First-principles data

Formula, Space group, System, Theory, Cell volume per atom [A^3/atom], experimental value
β-tridymite SiO2, P6_3/mmc, -, DFT (PBE), 17.3, volume = 15.23 Å³/atom (diffraction)
orthorhombic Ni2GeSi, Pmm2, -, DFT (PBEsol), 12.1, -
monoclinic Ta5NbN6, Cm, "biaxial ε_∥ = +0.5%, (010) plane", DFT (PBE), 11.6, -
rhombohedral KO3Cl, R3m, -, DFT (PBE), 18.0, KO3Cl (P21/m): volume = 17.05 Å³/atom (diffraction)
trigonal Cd3SeTe2, P3m1, -, MS2, 32.3, -
trigonal MgZnO2, P3m1, -1.5% uniaxial strain parallel to [1-100], DFT (PBE), 12.2, -
Pt3SSe5, P3m1, -, rev-vdW-DF2, 20.2, -
orthorhombic TiTaNbN3, Imm2, "biaxial ε_∥ = +3.6%, (010) plane", SevenNet-0 (machine-learned potential), 11.0, -
cubic NbN, Fm-3m, -, DFT (PBE), 10.8, volume = 10.57 Å³/atom (diffraction)
orthorhombic GaAl3PSbAs2, Amm2, "biaxial ε_∥ = +1.2%, (001) plane", SevenNet-0+D3(BJ) (machine-learned potential), 23.4, -
orthorhombic H3AlS3, P2_12_12_1, -, MACE-MPA-0 (machine-learned potential), 14.1, -
hexagonal B6N5As, P-6m2, -, r2SCAN+D3(BJ), 10.6, -
monoclinic In3GaP3Sb, Pm, -0.5% uniaxial strain parallel to [010], DFT-LDA, 25.5, -
VNbO4, P21/c, -, PET-OMat-S (machine-learned potential), 10.7, -
monoclinic VSnS4, C2/m, +0.8% uniaxial strain parallel to [001], PBE+D3(BJ), 19.5, -
LaPd2Sb2, P4/nmm, -, PET-OMAD-S (machine-learned potential), 22.3, -